DFT results

When hexagonal CaSiTeO6 (P-6c2, no. 188) (+4.5% uniaxial strain along [0001]) is calculated with r²SCAN+D3(BJ)-ATM, the static dielectric constant ε_0 is 9.2. When anatase-type ZrO2 (I41/amd) is calculated with r²SCAN+D3(BJ), the lowest zone-center optical phonon frequency (negative if imaginary) is 133.5 1/cm, the mean electronic dielectric constant ε_∞ is 4.122, the long-wavelength refractive index n_∞ averaged over polarisation directions is 2.030 and the optical birefringence (extraordinary minus ordinary) is -0.039. In experiments on ZrO2 (phase not stated), the electronic permittivity is 4.8 (from refractive index squared), the refractive index is 2.2 (mean index) and the size of the birefringence is 0.07. We ran PBEsol on cotunnite (PbCl2) (Pnma) and found that its G_H is 10.26 GPa, its polycrystalline Young's modulus (Hill) is 27.41 GPa, its Voigt-Reuss-Hill Poisson ratio ν_VRH is 0.335, its polycrystalline longitudinal sound velocity is 2.621 km s⁻¹ and its transverse acoustic velocity v_T in polycrystalline form is 1.305 km s⁻¹. Experimentally, it has a shear modulus of 10.24 GPa (orthorhombic, single crystal, 298 K, isotropic Hill average from single-crystal elastic constants, Brillouin scattering), a Poisson's ratio of 0.342 (orthorhombic, 298 K, Hill average of single-crystal constants, Brillouin scattering elastic constants), a longitudinal speed of sound of 2.698 km/s (orthorhombic, single crystal, 298 K, isotropic Hill average from single-crystal elastic constants, Brillouin scattering) and a transverse speed of sound of 1.323 km/s (orthorhombic, 298 K, isotropic Hill average from single-crystal constants, Brillouin scattering elastic constants). We ran r2SCAN on Ag2O (Pnma) and found that its theoretical E_g is 0.00 eV. When Ag2O (Pn-3m) is measured, the optical gap is 1.34 eV (roughly, from a Tauc plot that assumes an indirect gap, at an unstated temperature, by diffuse reflectance, on a powder). We ran GFN1-xTB (tight binding) on rhombohedral In2Al5P3As4 (R3m, no. 160) (-3% uniaxial strain along [0001]) and found that its elastic strain energy is 5.858 meV/atom and its longitudinal stress in uniaxial tension (+) or compression (−) is -2.664 GPa. When monoclinic Rb2AuCuSe2 (C2/m, no. 12) (+1% uniaxial strain along [001]) is calculated with r2SCAN, the unit-cell parameter a is 15.23 Å, the b-axis length is 5.115 Å, the c-axis lattice parameter is 5.314 Å, the density ρ is 4.728 g/cm^3, the avg. NN distance r_NN is 2.704 Å and the shortest bond length from Rb to its first coordination sphere is 3.466 Å. When tetragonal PbCdSn2Sb4 (I-4, no. 82) (+1.6% biaxial strain in the (001) plane) is calculated with PBEsol, the density of states N(E) averaged over approximately E_F ± 0.2 eV is 0.419 states/eV per atom, the elastic strain energy is 1.510 meV/atom and the mean biaxial stress (tension positive) is 0.400 GPa. We ran WC on Mg4AuCu3 (P4/mmm) and found that its density of states N(E) averaged over approximately E_F ± 0.2 eV is 0.294 states/eV per atom. When hexagonal Ta4GaC2As (P-6m2, no. 187) is calculated with r2SCAN, the density ρ is 13.03 g/cm^3, the avg. NN distance r_NN is 2.327 Å, the unit-cell parameter a is 3.242 Å, the c-axis lattice parameter is 12.49 Å and the average nearest-neighbor distance at the 12-coordinate Ga site is 3.017 Å. We ran HSEsol+SOC on rhombohedral Ge3Pb11 (R3m, no. 160) and found that its theoretical E_g is 0.00 eV. When tetragonal WPtAg (P4/nmm, no. 129) (-2.4% biaxial strain in the (001) plane) is calculated with HSE06, the atomic volume is 15.6 A^3/atom. We ran PBEsol+SOC on trigonal V2ZrS5Te (P3m1, no. 156) and found that its net magnetic moment μ is 0.17 μB per atom. We ran PET-OMat-S (machine-learned potential) on LaPtSb (F-43m) and found that its G_H is 30.55 GPa, its polycrystalline Young's modulus (Hill) is 81.99 GPa, its stiffness matrix element C11 is 149.2 GPa, its stiffness matrix element C12 is 54.94 GPa, its stiffness matrix element C44 is 22.71 GPa and its Voigt-Reuss-Hill Poisson ratio ν_VRH is 0.342. We ran r²SCAN+rVV10 on tetragonal Y3Ru2Au (P4/mmm, no. 123) (+3% uniaxial strain along [100]) and found that its density of states N(E) averaged over approximately E_F ± 0.2 eV is 0.486 states/eV per atom and its longitudinal stress in uniaxial tension (+) or compression (−) is 3.686 GPa. When In3BP3Sb (P3m1) is calculated with HSE06 (remark: without LO-TO splitting), the top zone-centre optical mode is 558 1/cm. When orthorhombic Sb2GeO5 (Cmc21, no. 36) is calculated with r2SCAN, the density ρ is 5.729 g/cm^3, the avg. NN distance r_NN is 1.865 Å, the unit-cell parameter a is 16.58 Å, the b-axis length is 5.123 Å, the c-axis lattice parameter is 5.408 Å and the average nearest-neighbor distance at the 6-coordinate Sb site is 2.376 Å. When tetragonal AuAlSe2 (I-42d, no. 122) is calculated with HSE06, the theoretical E_g is 1.16 eV. When rhombohedral Ag3TaSSe3 (R3m, no. 160) (-2.25% biaxial strain in the (0001) plane, other dimensions held) is calculated with HSE06, the theoretical minimum direct band gap is 2.976 eV. When tetragonal Cs4TlCl5 (I4, no. 79) (-1.2% uniaxial strain along [100]) is calculated with LDA, the elastic strain energy is 0.457 meV/atom and the longitudinal stress in uniaxial tension (+) or compression (−) is -0.319 GPa. When rhombohedral ScSb3S6 (R-3, no. 148) is calculated with SOGGA, the hole conductivity effective mass (directional harmonic mean) is 0.658 mₑ. We ran LDA on cubic TiAuIn (F-43m, no. 216) and found that its stiffness matrix element C44 is 60.17 GPa, its Voigt-Reuss-Hill Poisson ratio ν_VRH is 0.334, its polycrystalline longitudinal sound velocity is 4.418 km s⁻¹, its transverse acoustic velocity v_T in polycrystalline form is 2.204 km s⁻¹ and its elastic-constant Debye temperature T_D is 272.3 K. We ran r2SCAN on Ir5In (P-62m) (on the lattice of Pt5In) and found that its ρλ along the c-axis is 8.372 10⁻¹⁶ Ω m². When hexagonal LiAuSn (P63/mmc, no. 194) is calculated with PBEsol, the ρ(300 K) is 17.3 uOhm cm. We ran rMS-RPBEl on orthorhombic ordered Cs0.5Na0.5C (Pmmn, no. 59) and found that its atomic volume is 25.7 A^3/atom. We ran r2SCAN on trigonal HgZn2Te3 (P3m1, no. 156) (+1.2% shear strain between [1-100] and [11-20]) (remark: without LO-TO splitting) and found that its top zone-centre optical mode is 184 1/cm. We ran LDA on cubic BaPO3 (Fm-3m, no. 225) and found that its average electron effective mass is 0.33 mₑ. When SrSnV2O8 (P-3m1) (-1.5% biaxial strain in the (11-20) plane) is calculated with r2SCAN, the atomic volume is 15.1 A^3/atom. We ran r²SCAN+SOC on tetragonal TiCu3S4 (I-42m, no. 121) (remark: doubtful: it includes the strain energy of another functional's geometry) and found that its heat of formation is -0.76 eV/atom. We ran r2SCAN on orthorhombic KNa2As (Pmmn, no. 59) and found that its heat of formation is -0.51 eV/atom. We ran PBEsol on orthorhombic CsAuCdSe2 (Cmme, no. 67) and found that its hole conductivity effective mass (directional harmonic mean) is 0.601 mₑ, its G_H is 7.95 GPa, its polycrystalline Young's modulus (Hill) is 21.04 GPa, its Voigt-Reuss-Hill Poisson ratio ν_VRH is 0.324 and its polycrystalline longitudinal sound velocity is 2.138 km s⁻¹. When trigonal BaBePH (P3m1, no. 156) is calculated with PBEsol, the heat of formation is -0.73 eV/atom. When cubic TiRu3 (Pm-3m, no. 221) (on the lattice of TiCo3) is calculated with r2SCAN, the avg. NN distance r_NN is 2.536 Å and the average nearest-neighbor distance at the 12-coordinate Ru site is 2.536 Å.